## KAgTe (space group P4/nmm)
HSE06 results
theoretical smallest direct gap: 1.589 eV

## Li$_2$CdSnS$_4$ (space group I$\bar{4}$2m), +1.5% biaxial strain in the (001) plane
HSE06 results
theoretical smallest direct gap: 2.887 eV
measured: unstrained Li2CdSnS4 (Pmn21): band gap 3.26 eV (powder, diffuse reflectance)

## MgHgTe$_2$ (space group Pmn2$_1$), at 3 GPa
HSE06 results
theoretical smallest direct gap: 1.562 eV

## B20 RuGe (space group P2$_1$3), -1% uniaxial strain along [111]
BEEF-vdW results
remark: doubtful: the gap is so narrow that the bands may be crossed or inverted
theoretical smallest direct gap: 0.223 eV
measured: unstrained RuGe (B20 cubic, P213): band gap 0.15 eV (ceramic, electrical resistivity)

## K$_2$CaCdSb$_2$ (space group P$\bar{4}$m2), +2.4% uniaxial strain along [100], other dimensions held
DD-r2SCANH results
theoretical smallest direct gap: 1.560 eV

## SrMgNI (space group P$\bar{6}$m2)
HSE06 results
theoretical smallest direct gap: 2.307 eV

## chalcostibite copper antimony disulfide (space group Pnma), -1.6% biaxial strain in the (001) plane
HSE06 results
theoretical smallest direct gap: 1.857 eV
energy relative to the unstrained cell: 3.394 meV/atom
mean in-plane stress, positive in tension: -1.691 GPa
measured: unstrained CuSbS2 (Pnma): smallest direct gap 1.45 eV (powder, diffuse reflectance)

## Fr$_2$K$_3$Cl$_5$ (space group C2/m)
HSE06 results
theoretical smallest direct gap: 5.712 eV

## Ga$_3$P$_2$As (space group I$\bar{4}$m2), -2% biaxial strain in the (001) plane
DD-r2SCANH results
theoretical smallest direct gap: 2.323 eV

## CuAgB$_2$S$_2$Se$_2$ (space group C2), -0.8% biaxial strain in the (010) plane
HISS results
theoretical smallest direct gap: 3.290 eV

## Ca$_2$PbBr$_6$ (space group C2/m), +1.2% biaxial strain in the (001) plane
evGW0@PBEsol results
theoretical smallest direct gap: 5.075 eV

## HfSnSSe3 (space group P3m1)
rev-vdW-DF2 results
theoretical smallest direct gap: 1.171 eV

## CuBC4N4 (space group P-43m), -2.4% biaxial strain in the (001) plane
GW (G0W0 from r2SCAN) results
theoretical smallest direct gap: 5.227 eV

## SrPbSn2O6 (space group R3), +1.6% uniaxial strain along [0001], other dimensions held
DD-r2SCANH+SOC results
theoretical smallest direct gap: 4.638 eV

## KTl$_2$NbSe$_4$ (space group I$\bar{4}$2m)
PBEsol results
theoretical smallest direct gap: 1.748 eV

## Ba$_3$SrNb$_2$O$_9$ (space group P$\bar{3}$m1), +1% uniaxial strain along [11-20]
DD-RSH-CAM results
theoretical smallest direct gap: 5.751 eV